crystal & symmetry & system & theory & remark & result & expt. \\
\hline
TiAlAg$_{2}$ & Cmcm, No. 63 & - & DFT-r2SCAN & - & density 7.272 g/cm³; mean distance to the nearest neighbour 2.797 Å; lattice constant a 5.702 Å; lattice constant b 10.25 Å; lattice constant c 4.541 Å; mean distance from Ag to its 12 nearest neighbours 2.865 Å & - \\
CsLiH$_{4}$N$_{2}$ & Pm, No. 6 & - & DFT-PBEsol & - & volume 13.3 Å³ per atom & - \\
SrGeSn$_{2}$O$_{6}$ & Imm2, No. 44 & - & DFT-PBEsol & doubtful: this method may have relaxed the cell to another structure than the given one & hole mass (harmonic mean over directions) 1.762 m_e; shear modulus (Hill average) 64.58 GPa; Young's modulus (Hill average) 165.7 GPa & - \\
Ba$_{2}$GeSe$_{4}$ & Ama2, No. 40 & (001) biaxial strain, ε$_{∥}$ = -2.4%, ε$_{⊥}$ = 0 & DFT-r2SCAN & - & static dielectric constant 10.7 & - \\
Mg$_{3}$CdZr$_{4}$Zn$_{4}$ & I4mm, No. 107 & - & HSEsol & - & volume 19.1 Å³ per atom & - \\
Al$_{7}$P$_{5}$Sb$_{2}$ & R3m, No. 160 & - & DFT-r2SCAN & - & mean electron effective mass 0.34 electron masses & - \\
Al$_{7}$P$_{2}$As$_{3}$Sb$_{2}$ & R3m, No. 160 & - & B3PW91 & - & theoretical smallest direct gap 1.699 eV & - \\
Ti$_{4}$WCu$_{3}$ & P4/mmm, No. 123 & fixed Ti$_{4}$WZn$_{3}$ cell & DFT-HSE06 & - & theoretical band gap 0.00 eV & - \\
HfSnPtS6 & P3m1 & - & DFT (LDA) & - & hole mass (harmonic mean over directions) 1.336 m_e & - \\
Be2CdHgS4 & I-4 & - & PET-OMat-S+D3(BJ) (machine-learned potential) & - & bulk modulus 76 GPa & - \\
MgHgZnSe$_{3}$ & Cm, No. 8 & - & DFT-r2SCAN & - & mean distance from the Se site to its 4 nearest neighbours 2.569 Å & - \\
Ca2AgZn & P4/mmm & - & DFT (LDA) & - & formation energy -0.26 eV per atom & - \\
Li$_{4}$CuNBrCl & Imm2, No. 44 & - & DFT-PBEsol & doubtful & hole mass (harmonic mean over directions) 1.063 m_e & - \\
Mg2Al3GaO8 & R-3m & - & DFT-r2SCAN & - & mean electron effective mass 0.37 electron masses & - \\
MnFeB$_{2}$ & Amm2, No. 38 & (001) biaxial strain, ε$_{∥}$ = +4.5%, ε$_{⊥}$ = 0 & DFT-r2SCAN & - & net magnetic moment 1.18 μB per atom & unstrained MnFeB2 (alloy, Pnma): saturation moment per atom = 0.6816 μB (magnetometry) \\
NiAgO$_{2}$ & P2/m, No. 10 & - & DFT-r2SCAN & - & density of states within about 0.4 eV of the Fermi level 0.323 states/eV per atom; highest zone-centre vibration of the computed cell 661.8 cm⁻¹ & - \\